DFT results

AlNbTiC [P-6m2, hexagonal], -1% biaxial strain in the (0001) plane
functional: optB88-vdW
DOS near EF (about ±0.2 eV): 0.340 states/eV per atom
total energy per atom referenced to zero strain: 3.083 meV per atom
mean in-plane stress σ∥ (positive = tensile): -3.512 GPa

InZn [Pm-3m, cubic]
functional: WC
DOS near EF (about ±0.2 eV): 0.404 states/eV per atom
mean Fermi velocity ⟨vF⟩: 15.40 10⁵ m/s
C11: 49.27 GPa
C12: 56.14 GPa
C44: 2.68 GPa

NiVF [R3m, rhombohedral], -0.75% biaxial strain in the (0001) plane
functional: DFT-PBEsol
DOS near EF (about ±0.2 eV): 0.881 states/eV per atom
mean Fermi velocity ⟨vF⟩: 2.847 10⁵ m/s
total energy per atom referenced to zero strain: 0.888 meV per atom
mean in-plane stress σ∥ (positive = tensile): -2.490 GPa

HfSiP2Br2 [Pm, monoclinic], at 0.5 GPa
functional: rev-vdW-DF2
DOS near EF (about ±0.2 eV): 0.196 states/eV per atom

BiAlZn6 [R-3m, rhombohedral]
functional: DFT-PBE
DOS near EF (about ±0.2 eV): 0.357 states/eV per atom

Hf3Zr2C5 [R-3m]
functional: revPBE
DOS near EF (about ±0.2 eV): 0.143 states/eV per atom

In [Fm-3m]
functional: DFT (LDA)
DOS near EF (about ±0.2 eV): 0.453 states/eV per atom

B2 nickel monoaluminide [Pm-3m, cubic], -1% biaxial strain in the (110) plane
functional: DFT-PBE
DOS near EF (about ±0.2 eV): 0.421 states/eV per atom
mean Fermi velocity ⟨vF⟩: 6.940 10⁵ m/s
total energy per atom referenced to zero strain: 2.657 meV per atom
mean in-plane stress σ∥ (positive = tensile): -3.403 GPa

dinickel silicide [I4/mmm, tetragonal], on the lattice of Pt2Si
functional: DFT-PBEsol
DOS near EF (about ±0.2 eV): 0.661 states/eV per atom
mean Fermi velocity ⟨vF⟩: 4.712 10⁵ m/s
maximum atom-resolved spin moment: 0.000 μB

ZrNb2PdSi4 [Pm]
functional: DFT-PBE
DOS near EF (about ±0.2 eV): 0.446 states/eV per atom

ordered VW0.5Mo0.5 [Fm-3m, cubic]
functional: DFT-r2SCAN
DOS near EF (about ±0.2 eV): 0.733 states/eV per atom
mean Fermi velocity ⟨vF⟩: 6.022 10⁵ m/s

SiGe [I-4m2]
functional: DFT-PBE
DOS near EF (about ±0.2 eV): 0.360 states/eV per atom

Cu [Fm-3m]
functional: DFT-PBE
DOS near EF (about ±0.2 eV): 0.298 states/eV per atom
mean Fermi velocity ⟨vF⟩: 10.91 10⁵ m/s
Hill-averaged shear modulus GH: 47.86 GPa
Hill-averaged Young's modulus: 128.3 GPa
C11: 167.0 GPa
C12: 117.4 GPa
experiment: shear modulus 47 GPa (298 K), Young's modulus 117 GPa (fcc), C11 168.4 GPa (single crystal, 300 K, adiabatic), C12 122.5 GPa (fcc)

CoPd3Se2Te2 [P3m1, trigonal]
functional: DFT-PBEsol
DOS near EF (about ±0.2 eV): 0.736 states/eV per atom

β-cobalt metal, at 10 GPa
functional: DFT-r2SCAN
DOS near EF (about ±0.2 eV): 0.668 states/eV per atom
mean Fermi velocity ⟨vF⟩: 5.295 10⁵ m/s
spin polarization near the Fermi level: -63.72 %
maximum atom-resolved spin moment: 1.842 μB
experiment: Co (cubic close-packed (fcc), nanocrystalline, Fm-3m): ordered moment 1.8 μB (film, 21.6 nm, for Co, 300 K, SQUID magnetometry)

bismuth nickel oxide [P4mm, tetragonal]
functional: PW91
DOS near EF (about ±0.2 eV): 0.338 states/eV per atom

AuCoVY [Amm2, orthorhombic], at 2.5 GPa
functional: DFT-PBEsol
DOS near EF (about ±0.2 eV): 0.695 states/eV per atom
mean Fermi velocity ⟨vF⟩: 2.303 10⁵ m/s

Li2AuGe [F-43m], +1.6% uniaxial strain along [001]
functional: RPBE
DOS near EF (about ±0.2 eV): 0.256 states/eV per atom
mean Fermi velocity ⟨vF⟩: 9.690 10⁵ m/s

AuSn2 [Fm-3m]
functional: DFT-r2SCAN
DOS near EF (about ±0.2 eV): 0.506 states/eV per atom

Sr2NbSnO6 [P4/mmm]
functional: DFT-r2SCAN
DOS near EF (about ±0.2 eV): 0.288 states/eV per atom

InAg3Au [R3m, rhombohedral], +1.5% biaxial strain in the (0001) plane
functional: rSCAN
DOS near EF (about ±0.2 eV): 0.310 states/eV per atom

Mn2Zr [Fd-3m, cubic], on the lattice of ZrV2
functional: PW91
DOS near EF (about ±0.2 eV): 1.136 states/eV per atom
spin polarization near the Fermi level: 50.83 %
maximum atom-resolved spin moment: 1.393 μB

GeSn7 [P-43m], +1.6% uniaxial strain along [110], other dimensions held
functional: DFT-PBEsol
DOS near EF (about ±0.2 eV): 0.083 states/eV per atom
total energy per atom referenced to zero strain: 1.591 meV per atom
uniaxial stress (tension positive): 1.177 GPa

Al2Co2Ti [I4mm, tetragonal]
functional: DFT-PBE
DOS near EF (about ±0.2 eV): 0.712 states/eV per atom

NiPt [R-3m]
functional: revPBE
DOS near EF (about ±0.2 eV): 1.413 states/eV per atom
mean Fermi velocity ⟨vF⟩: 3.399 10⁵ m/s
spin polarization near the Fermi level: -68.46 %
maximum atom-resolved spin moment: 0.796 μB
experiment: Ni0.5Pt0.5 (alloy, Fm-3m): ordered moment 0.28 μB (for Ni, magnetic diffuse neutron scattering)

Al3NiW [I4mm, tetragonal], at 2.5 GPa
functional: DFT-PBE
DOS near EF (about ±0.2 eV): 0.629 states/eV per atom

TaVSi4 [Amm2, orthorhombic], on the lattice of TiTaSi4
functional: DFT-PBE
DOS near EF (about ±0.2 eV): 0.567 states/eV per atom

SnNiRuSi [Pmn21, orthorhombic], +2.4% biaxial strain in the (100) plane, other dimensions held
functional: DFT-PBE
DOS near EF (about ±0.2 eV): 0.473 states/eV per atom
mean in-plane stress σ∥ (positive = tensile): 6.149 GPa

Ag3Ge [Pm-3m, cubic]
functional: MS2
DOS near EF (about ±0.2 eV): 0.329 states/eV per atom
mean Fermi velocity ⟨vF⟩: 10.29 10⁵ m/s

IrTi3Si4 [Pm, monoclinic]
functional: LDA (VWN)
DOS near EF (about ±0.2 eV): 0.567 states/eV per atom

Sn2Ni3PdSi2 [Pm, monoclinic]
functional: SCAN
DOS near EF (about ±0.2 eV): 0.407 states/eV per atom

hexagonal vanadium diboride, -3% biaxial strain in the (0001) plane
functional: DFT (LDA)
DOS near EF (about ±0.2 eV): 0.444 states/eV per atom
mean Fermi velocity ⟨vF⟩: 4.740 10⁵ m/s